Bi2AlFeO6 (#146); HSEsol (remark: not the ground state); max. atomic spin moment ms 4.184 μ_B
Cs4BiVCl12 (#166); DFT (r2SCAN); max. atomic spin moment ms 0.619 μ_B
Fe4O5 (Cmcm); hybrid DFT (HSE06) (remark: not the ground state); max. atomic spin moment ms 3.825 μ_B
Sr2FeGaO5 (Fmmm); DFT (r2SCAN); max. atomic spin moment ms 4.000 μ_B
Li2MnOF4 (#36); DFT (r2SCAN); max. atomic spin moment ms 2.810 μ_B
1T-vanadium ditelluride (#164); hybrid DFT (HSE06); max. atomic spin moment ms 1.794 μ_B
ZrVSe2Te2, freestanding sheet; DFT (r2SCAN) (remark: doubtful); max. atomic spin moment ms 1.679 μ_B
MgMnTe2 (P-3m1); DFT (PBEsol) (remark: not the ground state); max. atomic spin moment ms 4.190 μ_B
Na6VO5 (Cmcm); PBE+U; max. atomic spin moment ms 1.020 μ_B
NiO8Cl2, sheet, -0.5% biaxial strain in its plane; DFT (PBEsol); max. atomic spin moment ms 1.603 μ_B; E_strain 0.393 meV per atom; mean in-plane 2D stress (positive = tensile) -0.272 N/m
CrO (chromium(II) oxide) (#131); DFT (PBEsol); max. atomic spin moment ms 3.019 μ_B
W2NiP3 (C2/m); DFT (PBE); max. atomic spin moment ms 0.000 μ_B
LiMnO2 (lithium manganese(III) oxide) (#59), +1.5% biaxial strain in the (010) plane; DFT (r2SCAN); max. atomic spin moment ms 3.616 μ_B; E_strain 3.444 meV per atom; average in-plane stress (σxx + σyy)/2 (tensile > 0) 4.159 GPa [experimental value: LiMnO2 (Pmmn): ordered moment = 3.69 μB (for Mn, at 11 K, by neutron diffraction, on a powder)]
Ba2CoMnO5 (#46); DFT (r2SCAN); max. atomic spin moment ms 3.710 μ_B
RbCoP3O9 (#188); DFT (r2SCAN); max. atomic spin moment ms 2.740 μ_B
KLiMn3Se6 (#5), at 12 GPa; DFT (PBEsol) (remark: doubtful); max. atomic spin moment ms 2.055 μ_B
Cr4PbO8 (#166); DFT (r2SCAN); max. atomic spin moment ms 2.810 μ_B
Fe5Ni (R-3m), +0.8% biaxial strain in the (11-20) plane; DFT (PBE); max. atomic spin moment ms 2.816 μ_B; E_strain 0.425 meV per atom; average in-plane stress (σxx + σyy)/2 (tensile > 0) 0.642 GPa
Ti3VO8 (#8), +0.5% biaxial strain in the (001) plane; DFT (PBE); max. atomic spin moment ms 0.701 μ_B; E_strain 0.444 meV per atom; average in-plane stress (σxx + σyy)/2 (tensile > 0) 1.261 GPa
CsFe3F10 (#28); DFT (r2SCAN); max. atomic spin moment ms 4.270 μ_B
TiV3O8 (C2/m), +1.5% shear strain between [100] and [010]; HSE03; max. atomic spin moment ms 0.823 μ_B
BaMnC2O6 (#167); DFT (r2SCAN); max. atomic spin moment ms 4.590 μ_B
KLaCrO3 (#5); BLYP; max. atomic spin moment ms 2.491 μ_B
MnZrO3 (#161); DFT (PBE); max. atomic spin moment ms 4.348 μ_B